Simulation summary

rutile hafnia by r²SCAN+rVV10 -> computed direct band gap 4.524 eV [experiment: HfO2 (monoclinic, P21/c): smallest direct gap = 5.61 eV (powder, 300 K, diffuse reflectance)]
Ca$_3$Zr$_2$O$_7$ (I4/mmm) by GGA-PBEsol -> m$_h$* (harmonic average over directions) 1.367 m₀
RbKFeF$_5$ (C2/m) by PBE+U -> magnetic moment per atom 0.0 μB per atom
ScInN$_2$ (C2/m), (001) in-plane biaxial strain of +4.5% by mBJ -> computed direct band gap 1.806 eV
L12 AgAu3 (Pm-3m), +1.5% biaxial strain in the (001) plane by SevenNet-l3i5 (machine-learned potential) -> strain energy E$_s$ 1.500 meV atom⁻¹, average in-plane stress (tensile positive) 0.844 GPa
zinc-blende AlP (F-43m), -3% biaxial strain in the (110) plane, other dimensions held by GGA-PBEsol (remark: without LO-TO splitting) -> highest-frequency Γ mode without LO–TO splitting 469 cm-1 [experiment: unstrained AlP (zincblende, F-43m): zone-centre TO phonon = 439.4 cm⁻¹ (single crystal)]
zinc-blende InP (F-43m) by PBEsol0 -> computed E$_g$ 2.0 eV [experiment: band gap = 1.35 eV (cubic (-43m))]
GaBP$_2$ (R3m) by PBE+D4 -> polycrystalline shear wave velocity 4.697 km/s, θ$_D$ from the mean sound velocity 617.3 K
MnFe$_2$Co (P2/m), (001) in-plane biaxial strain of -1% by r²SCAN -> magnetic moment per atom 2.6 μB per atom
AlB$_3$N$_4$ (Imm2) by PBEsol+D3(BJ) (remark: doubtful) -> m$_h$* (harmonic average over directions) 1.111 m₀
In7P6As (R3m), +0.8% biaxial strain in the (0001) plane by GFN1-xTB (tight binding) -> mean atomic volume 27 Å3/atom
MnNiB₂P₂ (Pm, #6), -2.4% biaxial strain in the (010) plane by MACE-MPA-0 (machine-learned potential) -> strain energy E$_s$ 10.59 meV atom⁻¹, average in-plane stress (tensile positive) -6.737 GPa